{"formula": "CdZn2Te3", "sg": "P3m1", "case": "at 1.5 GPa", "xc": "DFT (PBEsol)", "computed electronic band gap [eV]": 0.92}
{"formula": "SnPtS2Se2", "sg": "P-3m1", "case": "+2% biaxial strain in the (0001) plane, other dimensions held", "xc": "HISS", "computed electronic band gap [eV]": 0.92}
{"formula": "zirconium monotelluride", "sg": "P4/nmm", "xc": "PET-OMAD-S (machine-learned potential)", "remark": "doubtful: it relaxed to a cell whose proportions differ from the given one's by over 8%", "Voigt–Reuss–Hill shear modulus [GPa]": 29.78, "VRH Young's modulus [GPa]": 70.09, "second-order elastic constant C11 [GPa]": 138.1, "second-order elastic constant C12 [GPa]": 71.65, "second-order elastic constant C13 [GPa]": 4.07, "second-order elastic constant C33 [GPa]": 24.61}
{"formula": "CuC2N2S2", "sg": "P-1", "xc": "Hartree-Fock", "maximum local spin moment [Bohr magnetons]": 0.914, "observed": "ordered moment 0.3 μB (triclinic chain structure, for Cu, 1.4 K, powder neutron diffraction)"}
{"formula": "indium gallium aluminum antimonide InGa3Al4Sb8", "sg": "R3m", "xc": "HISS", "computed electronic band gap [eV]": 1.20}
{"formula": "In2Ga2AsSb2P", "sg": "Pm", "xc": "HSE06 hybrid DFT", "remark": "doubtful: the gap is so narrow that the bands may be inverted", "hole conductivity effective mass (directional harmonic mean) [mₑ]": 0.072}
{"formula": "Sc3As2S", "sg": "Immm", "case": "-2% biaxial strain in the (100) plane", "xc": "MS0", "E(ε) − E(0) [meV per atom]": 11.51, "average in-plane stress (σ_xx + σ_yy)/2 (tensile > 0) [GPa]": -4.226}
{"formula": "Hf2TiVN", "sg": "P4/mmm", "case": "on the lattice of Hf2TiTaN", "xc": "HSE06 hybrid DFT", "total magnetic moment per atom [μB/atom]": 0.41}
{"formula": "LiTlInNbTe4", "sg": "I222", "xc": "DFT (PBEsol)", "effective mass of electrons [mₑ]": 0.41}
{"formula": "MoSi2-type Ti2Pd", "sg": "I4/mmm", "xc": "MACE-MPA-0 (machine-learned potential)", "V/N [A^3/atom]": 16.0, "observed": "volume 16.00 Å³/atom (diffraction)"}
{"formula": "BaSrAgAuO4", "sg": "P-1", "xc": "DFT (PBEsol)", "ΔH_f [eV/atom]": -1.50}
{"formula": "Nb4B2SnS", "sg": "P-6m2", "xc": "MACE-MPA-0 (machine-learned potential)", "second-order elastic constant C44 [GPa]": 106.7, "Hill-averaged Poisson ratio": 0.241, "longitudinal wave speed c_L in a polycrystal [km s⁻¹]": 5.969, "polycrystalline transverse sound velocity [km s⁻¹]": 3.487, "Debye temperature from elastic constants [K]": 466.1}